According to PET-OMat-S (machine-learned potential), ordered In₀.₅Ga₀.₅Sb [Cm, #8] (Cm order with 56% unlike pairs) has an average volume per atom of 33.2 Å^3/atom.

According to DFT-PBE, Hf1 N3 Zr2 [P3̄m1, #164] has an average volume per atom of 12.0 Å^3/atom.

According to DFT-PBEsol, scandium niobate [P4̄m2, #115] has an average volume per atom of 10.4 Å^3/atom.

According to DFT-PBEsol, Co6 Nb1 W1 [P4/mmm, #123] (+3.6% biaxial strain in the (001) plane) has an average volume per atom of 11.8 Å^3/atom.

At the DFT-PBE level, Al1 Cu1 [P6̄m2, #187] (-2.25% uniaxial strain along [0001]) shows an average volume per atom of 13.6 Å^3/atom. Experiment gives unstrained Al1 Cu1 (C2/m) a volume of 14.03 Å³/atom (diffraction).

At the DFT-PBE level, Ag1 F2 Li1 [I4̄2d, #122] shows an average volume per atom of 13.9 Å^3/atom.

According to PBE+D3(BJ), Re1 S3 Se1 V1 [P3m1, #156] has an average volume per atom of 16.6 Å^3/atom.

According to DFT-PBE, Al6 As3 P2 Sb1 [Cm, #8] (-0.8% uniaxial strain along [001]) has an average volume per atom of 23.4 Å^3/atom.

According to DFT-PBE, cubic zinc selenide has an average volume per atom of 23.5 Å^3/atom. As measured, it has a volume of 22.76 Å³/atom (diffraction).

At the PBE+D3(BJ) level, Al8Se5S3 [Pm] (+0.8% biaxial strain in the (001) plane) shows an average volume per atom of 23.7 Å^3/atom.

According to MEAM (force field), Fe2 Mn1 Ni9 [P3̄m1, #164] (-1.5% biaxial strain in the (0001) plane) has an average volume per atom of 11.0 Å^3/atom.

At the rev-vdW-DF2 level, Ga2 Ge2 Te5 [P3̄m1, #164] shows an average volume per atom of 27.2 Å^3/atom.

At the DFT (r2SCAN) level, iridium monosilicide [P2₁3, #198] shows an average volume per atom of 13.3 Å^3/atom. When IrSi (Pnma) is measured, the volume is 13.99 Å³/atom (diffraction).

At the DFT-PBE level, As1 Li2 P1 S6 [Cm, #8] (+2% biaxial strain in the (100) plane) shows an average volume per atom of 23.3 Å^3/atom.

According to SevenNet-0 (machine-learned potential), Al1 Ga1 In1 N3 [Cm, #8] (+3% uniaxial strain along [100]) has an average volume per atom of 12.9 Å^3/atom.

At the CHGNet 0.3.0 (machine-learned potential) level, niobium phosphide [I4₁md, #109] shows an average volume per atom of 16.2 Å^3/atom.